Simulation summary

PBEsol predicts that AgCuO2 (space group Pmna) has a volume of 12 Å³/atom. When AgCuO2 (R-3m) is measured, the volume is 12.39 Å³/atom (diffraction).

PBEsol gives Sn4S7Se (space group R3m) (at 1.5 GPa) a volume of 23 Å³/atom.

PBEsol gives CdSr2O3 (space group Immm) a volume of 15 Å³/atom.

GFN1-xTB (tight binding) predicts that Ga2In2N3As (space group Pmm2) (+1.2% biaxial strain in the (010) plane) has a volume of 17 Å³/atom.

MS-B86bl gives Ga3InP3As (space group Amm2) (-1% uniaxial strain along [001]) a volume of 22 Å³/atom.

PET-OMat-S (machine-learned potential) gives PtVGe (space group P21/m) a volume of 15 Å³/atom.

rVV10 gives PtSnS2Se (space group C2/m) a volume of 25 Å³/atom.

PET-OMAD-S (machine-learned potential) gives GaAl2InAs2Sb2 (space group Pm) a volume of 27 Å³/atom.